First-principles data

Within DFT-r2SCAN, the (010) face of Ta-W-Mo compound TaW3Mo in Fmm2, No. 42 (thickness t = 6.7 Å) is found to have a surface energy per unit area of 3.34 J/m².

a (11-20)-oriented ordered Ge0.75Si0.25 surface in R3m, No. 160 (H-capped slab of thickness 6.0 Å) was studied in DFT-r2SCAN, where its slab thickness between the outermost non-H nuclei equals 3.945 angstrom and its d_min (non-H atoms only) equals 2.385 angstrom.

A sheet of SnGeSb4Se8 was studied in LAK (remark: doubtful), where its conduction band minimum below the vacuum level equals 4.58 eV.

The (100) surface of CsPbBr3 in I4/mcm (11.9 Å film) was studied in DFT (LDA), where its theoretical band gap equals 2.05 eV.

Within DFT-PBEsol, Ca3ZnCu2O6 in P2/m is found to have an electronic DOS in a window of about ±0.4 eV centered on the Fermi energy of 0.142 states/eV per atom.

Within PBEsol0, the neutral V_Ge defect (next to 1 Ge and 3 Si) in ordered Si0.5Ge0.5 in P-3m1, No. 164 (-1.2% biaxial strain in the (0001) plane, 32-atom supercell) is found to have a theoretical electronic gap between occupied and empty levels of 0.000 eV and a largest on-site spin moment of 0.000 Bohr magnetons.

Within r²SCAN+rVV10, MoO3-II in P21/m is found to have a theoretical band gap of 2.05 eV. As measured, MoO3 (orthorhombic alpha-MoO3, Pnma) has a band gap of 3.2 eV.

Within DFT-PBE, a (11-20)-oriented Pb1 Se1 Sn1 Te1 surface in R3m, No. 160 (thickness t = 6.7 Å) is found to have a theoretical band gap of 0.50 eV.

The Ga_Si defect in LaCu2Si2 (lanthanum copper silicide) in I4/mmm, No. 139 (1-in-10 replacement) was studied in revPBE+D3(BJ), where its electronic DOS in a window of about ±0.4 eV centered on the Fermi energy equals 0.293 states/eV per atom.

Within DFT-r2SCAN, AgBiCrMoO8 in I-4 (remark: doubtful: it includes the strain energy of another functional's geometry) is found to have a formation energy of -1.68 eV atom⁻¹.

rhombohedral bismuth triiodide was studied in PBE0@PBE, where its theoretical band gap equals 3.68 eV. Experimentally, it has a band gap of 1.69 eV (optical absorption).

Within DFT-PBE, ordered CdS0.8Se0.2 in R3m, No. 160 is found to have an a of 4.231 angstrom, a c-axis length of 51.87 angstrom, a volumetric mass density of 4.765 g/cm3, a mean distance to the closest neighbouring atom of 2.578 angstrom and a shortest nearest-neighbor distance of 2.564 angstrom.